First-principles data

| formula | space group | system | theory | remark | result | measured |
|---|---|---|---|---|---|---|
| BaGd7Sc8O15F | Cm | (130) surface | r²SCAN | may be polar | surface energy 0.87 J/m2 | - |
| triclinic BiNb₇Mo₄O₃₂ | P1 | (101) facet | r²SCAN | may be polar | surface energy 0.71 J/m2 | - |
| cubic TaCu₃Po₄ | P4̄3m | - | r²SCAN | - | shear modulus 20 GPa; Young's modulus 49 GPa | - |
| tetragonal Nb₅Sn₄ | I4/m | - | LDA | - | net magnetic moment 0.00 μB/atom | - |
| orthorhombic DyHoErYO₆ | Ibca | (111) facet | r²SCAN | - | surface energy 1.12 J/m2 | - |
| tetragonal Li₂O (lithia) | P4/nmm | - | r²SCAN | - | volume 7.9 Å³/atom | Li2O (Fm-3m): volume 8.23 Å³/atom (diffraction) |
| monoclinic Ra₅N₃ | C2/m | - | r2SCAN+rVV10 | - | formation energy -0.39 eV/atom | - |
| tetragonal Sr₅BiP₂F | I4/mcm | - | r²SCAN | - | bulk modulus 43 GPa | - |
| tetragonal TaGa₂Si | I4/mmm | - | r²SCAN | - | bulk modulus 139 GPa | - |
| monoclinic IrIn₃₁Sb₃₂ | Cm | (511) facet | r²SCAN | - | adsorption energy of whole CH4 in r2SCAN -0.31 eV | - |
| rhombohedral Rb₂Mg₇Mo₁₂O₃₂ | R3̄m | - | r²SCAN | - | density 5.21 g/cm³; energy above competing phases 42 meV/atom; cohesive energy 5.59 eV/atom | - |
| B1 magnesia | - | - | HSE06 | - | complexity factor of the electrons in HSE06 1; electron mass in HSE06, in the lightest direction 0.36 mₑ; electron mass in HSE06, in the heaviest direction 0.36 mₑ; assured complexity factor of the electrons in HSE06 1; assured density-of-states mass of the electrons in HSE06 0.36 mₑ | - |